Calculated properties

At the r2SCAN level, AuRhS2 (R-3m) shows an E_form of -0.52 eV per atom.
At the optB88-vdW level, AgBSe2 (C2/m) (remark: doubtful: it includes the strain energy of another functional's geometry) shows an E_form of -0.07 eV per atom.
According to optB88-vdW, Cd4Hg4S7Se (P3m1) has an E_form of -0.58 eV per atom.
At the AM05+SOC level, TiZnAl2 (I4/mmm) (remark: doubtful: it includes the strain energy of another functional's geometry) shows an E_form of -0.25 eV per atom. When TiZnAl2 (alloy, Pm-3m) is measured, the formation enthalpy is -140 kJ/mol (300 K, direct drop calorimetry).
At the HSE06 level, Ag2CdZrO4 (I-4) shows an E_form of -1.47 eV per atom.
At the PET-OMat-S (machine-learned potential) level, MgAu2S4 (I4_1/a) shows an E_form of -0.38 eV per atom.
At the PBEsol level, MgLa2TiO6 (P2_1/c) shows an E_form of -3.35 eV per atom.
At the MACE-MPA-0 (machine-learned potential) level, ordered AlAs0.2Sb0.8 (R3m) shows an E_form of -0.21 eV per atom.
At the TM level, Mg3Zn2Se2Te3 (R3m) (remark: doubtful: it includes the strain energy of another functional's geometry) shows an E_form of -0.73 eV per atom.
According to RPA@r2SCAN, Ti2InB6 (R-3m) has an E_form of -0.38 eV per atom.
At the HSE06 level, HfZnGa2 (P4/mmm) shows an E_form of -0.42 eV per atom.
According to SCAN, In6P4SbAs (Cm) (remark: doubtful: it includes the strain energy of another functional's geometry) has an E_form of -0.27 eV per atom.
According to MS-B86bl, TaVB4 (P6/mmm) has an E_form of -0.68 eV per atom.
At the MACE-MPA-0 (machine-learned potential) level, NiZnTe (F-43m) shows an E_form of -0.19 eV per atom.
At the PBEsol level, Pb3Nb2O8 (R-3m) shows an E_form of -1.94 eV per atom.
According to PET-OMAD-S (machine-learned potential), AlIn3P3As (Pm) has an E_form of -0.27 eV per atom.
At the r2SCAN level, Si5C3SnGe (Cm) shows an E_form of 0.18 eV per atom.
According to SCAN, GaAlB2N4 (Amm2) (remark: doubtful: it includes the strain energy of another functional's geometry) has an E_form of -0.85 eV per atom.
According to HSE06, VNi2Ga (P4/mmm) (remark: doubtful: it includes the strain energy of another functional's geometry) has an E_form of -0.23 eV per atom.
According to r2SCAN, LiGaO2 (R-3m) has an E_form of -2.01 eV per atom.
According to HSE06, MgHg3S2SeTe (Cm) has an E_form of -0.51 eV per atom.
At the PBEsol level, LiNaMoSe4 (I-4) shows an E_form of -0.54 eV per atom.
According to HSE06, Y2CoGe3 (Cm) has an E_form of -0.59 eV per atom.
According to r2SCAN, TiWRuC (P-6m2) has an E_form of -0.40 eV per atom.